Simulation summary

[r²SCAN] Ta2LuLaO8 (space group C2, #5): heat of formation = -3.50 eV atom⁻¹
[r2SCAN+D4] CdZn5S4Se2 (space group P3m1), +2.25% shear strain between [11-20] and [1-100]: total energy per atom referenced to zero strain = 0.964 meV per atom, shear stress component = 0.647 GPa
[r2SCAN-L] NiHfSi2 (space group P4/nmm, #129): heat of formation = -0.55 eV atom⁻¹
[r2SCAN+D3(BJ)-ATM] Pt3CuAl2 (space group P3m1), +3.6% biaxial strain in the (0001) plane: atomic volume = 15.2 Å^3/atom
[GGA-PBEsol] Ti3HfO8 (space group Pm, #6): atomic volume = 17.4 Å^3/atom
[MACE-MPA-0 (machine-learned potential)] InKGe2O6 (space group C2/c, #15): atomic volume = 14.0 Å^3/atom
[HSE] Li3Fr2Cl5 (space group C2/m, #12): average distance from the Li site to its first coordination shell = 2.617 Å
[r²SCAN] L12 TiCo3 (space group Pm-3m), +0.75% biaxial strain in the (001) plane (remark: doubtful): atomic volume = 11.6 Å^3/atom [experiment: unstrained TiCo3 (Pm-3m): volume = 11.38 Å³/atom (diffraction)]
[GGA-PBEsol] Cd3Mg2S5 (space group Cm, #8): ρ = 3.810 g/cm3, average nearest-neighbor distance = 2.475 Å, unit-cell parameter a = 13.50 Å, b lattice parameter = 4.079 Å, unit-cell edge length c = 9.950 Å, interaxial angle β in the conventional cell = 119.7 deg
[PBEsol+D3] AuK2H5 (space group I4mm, #107): heat of formation = -0.16 eV atom⁻¹
[WC] Fe2CoPd3 (space group P2/m): net magnetic moment μ = 1.49 Bohr magnetons per atom
[GGA-PBEsol] MoTa4VC6 (space group P-3m1, #164) (remark: without LO-TO splitting): ω_max(Γ) = 696 1/cm